Simulation summary

HgCa2O2Cl2 in C2/m was studied in MACE-MPA-0+D3(BJ) (machine-learned potential), where its volume equals 19.8 Å³/atom.

Within DFT-HSE06, PbCu8Ca4GeAs6 in I-42m is found to have a volume of 18.5 Å³/atom.

Zr6MoCu intermetallic in Pmmm was studied in DFT-HSE06, where its volume equals 20.6 Å³/atom.

Ti3Nb2C4 in C2/m was studied in PET-OMat-S (machine-learned potential), where its volume equals 11.7 Å³/atom.

Within BEEF-vdW, NiCo2 intermetallic in Fd-3m is found to have a volume of 11.7 Å³/atom.

Within SCAN, Pb3MgS4 (lead magnesium sulfide) in P4/mmm ((001) biaxial strain, ε = +3%) is found to have a volume of 25.9 Å³/atom.

Within rVV10, C5H13Cl3N2Cd in P21 is found to have a volume of 11.3 Å³/atom.

Within PET-OMat-S (machine-learned potential), trigonal BaSi2 in P-3m1 (-0.75% biaxial strain in the (11-20) plane) is found to have a volume of 25.5 Å³/atom. Measurements on unstrained BaSi2 (P-3m1) find a volume of 25.20 Å³/atom (diffraction).